K2C6Te (P-3m1, trigonal)
functional: r2SCAN+rVV10
volume per atom: 17.8 Å^3/atom

Ca3P2 (tricalcium diphosphide) (C2/m, monoclinic)
functional: r2SCAN
volume per atom: 27.2 Å^3/atom

FeO (ferrous oxide) (C2/c, monoclinic)
functional: r2SCAN+U
volume per atom: 10.3 Å^3/atom
experiment: FeO (R-3m): volume = 10.05 Å³/atom (10 K, diffraction)

Na2Ag2I (R-3m)
functional: r2SCAN+rVV10
volume per atom: 27.1 Å^3/atom